DFT results

Crystal  Symmetry  Theory  Mean atomic volume [A^3/atom]  expt.
Ba1 Bi2 Na2 Sr1  P-4m2  HISS  41.1  -
niobium(IV) oxide  R3m  vdW-DF-cx  12.7  NbO2 (I41/a): volume = 11.69 Å³/atom (diffraction)
YP5  P21/m  MACE-MPA-0 (machine-learned potential)  20.8  -
monoclinic zirconium(IV) molybdate  C2/c  DFT-PBEsol  12.9  volume = 13.00 Å³/atom (diffraction)